{"compound": "In6P2As3Sb", "space_group": "Pmm2", "method": "PET-OMAD-S (machine-learned potential)", "formation energy from the elements [eV/atom]": -0.17}
{"compound": "Sc3In2AlN6", "space_group": "P2/m", "system": "Pb substituting for In, 1 in 4", "method": "PET-OMAD-S+D3(BJ) (machine-learned potential)", "energy of substitution [eV]": 2.19}
{"compound": "TlLiSe2", "space_group": "I-42d", "method": "r2SCAN", "average volume per atom [A^3/atom]": 27.3}
{"compound": "ZnAg2AsS4", "space_group": "I-4", "method": "r2SCAN", "formation energy from the elements [eV/atom]": -0.26}
{"compound": "Li2HgHF6", "space_group": "C2/m", "system": "neutral Li interstitial, 30-atom cell", "method": "r2SCAN", "N(E) within ~0.4 eV of EF [states/eV per atom]": 0.204}
{"compound": "SrHOCl", "space_group": "P63mc", "system": "(11-20) surface plane, 4.1 Å thick", "method": "AM05", "computed Eg (direct) [eV]": 4.888}
{"compound": "TlSe-type indium monotelluride", "measured": "InTe (Fm-3m): volume 29.22 Å³/atom (diffraction)", "method": "r²SCAN-L", "average volume per atom [A^3/atom]": 33.4}
{"compound": "SnPt5P", "space_group": "P4/mmm", "system": "palladium atom occupying a platinum lattice site (Pd_Pt) (11-fold site), 1-in-20 replacement", "method": "HSE06", "energy of substitution [eV]": -0.29}
{"compound": "AlAgLa4", "space_group": "P4/mmm", "system": "(110) surface plane, 8.2 Å thick", "method": "r2SCAN", "surface formation energy [J/m2]": 0.75}
{"compound": "TaSc20Ge11", "space_group": "Amm2", "method": "r2SCAN", "N(E) within ~0.4 eV of EF [states/eV per atom]": 0.649}
{"compound": "wurtzite CdO", "space_group": "P63mc", "measured": "CdO (fcc, Fm-3m): formation enthalpy -258.2 kJ/mol, or -1.338 eV/atom (298 K)", "method": "PBEsol+D3", "formation energy from the elements [eV/atom]": -1.09}
{"compound": "TiZrN", "space_group": "Pmmn", "system": "(100) surface plane, 9.5 Å thick", "method": "r²SCAN+SOC", "surface formation energy [J/m2]": 2.50}
{"compound": "CuPd2Pt6", "space_group": "P-6m2", "method": "LDA", "N(E) within ~0.4 eV of EF [states/eV per atom]": 1.270}
{"compound": "ZnLa8", "space_group": "I4/mmm", "system": "(110) surface plane, 22.6 Å thick", "method": "HSEsol", "remark": "doubtful: it includes the strain energy of another functional's geometry", "surface formation energy [J/m2]": 0.73}
{"compound": "Sn2S3Te", "space_group": "Pm", "system": "germanium atom occupying a tin lattice site (Ge_Sn) (site 2 of 4), 1-in-8 replacement", "method": "optB88-vdW", "remark": "doubtful: it includes the strain energy of another functional's geometry", "energy of substitution [eV]": 0.71}
{"compound": "AgCsBr2", "system": "slab cut parallel to the (100) plane, ~10 Å thick", "method": "r2SCAN", "ionization energy [eV]": 5.55}